First-principles data

Task: estimate the evGW0@r2SCAN result for α-bismuth(III) oxide (uniaxially strained by +1% along [100]).
Answer: calculated band gap 3.2 eV
Experimentally, unstrained Bi2O3 (α, monoclinic, P21/c) has a band gap of 2.8 eV.

Task: estimate the HSE12 result for Co3AgAl4 (P3m1) (on the lattice of Co3CuAl4).
Answer: calculated band gap 0.0 eV

Task: estimate the HSE06 result for Cd3ZnSTeSe2 (Amm2).
Answer: calculated band gap 0.9 eV

Q: What does PBEsol+D3(BJ) give for SnCl2F (I4/mmm) (at 2 GPa)?
A: The calculated band gap is 0.4 eV.

Q: What does r2SCAN give for trigonal CoCdCsH6 (P312) (at 9 GPa)?
A: The calculated band gap is 2.4 eV.

Task: estimate the LC-ωPBE result for triclinic Au2HPSe4 (P1).
Answer: calculated band gap 7.2 eV

Q: What does HSE06 give for Mg2Ti3GaO8 (R-3m) (on the lattice of Mg2Al3GaO8)?
A: The calculated band gap is 0.0 eV.

Task: estimate the PBEsol result for La4Ti3O12 (R-3) (+0.8% biaxial strain in the (0001) plane).
Answer: calculated band gap 2.9 eV
Experimentally, La4Ti3O12 (R-3) has an optical gap of 3.9 eV (at an unstated temperature, from a diffuse-reflectance Tauc plot, on a powder).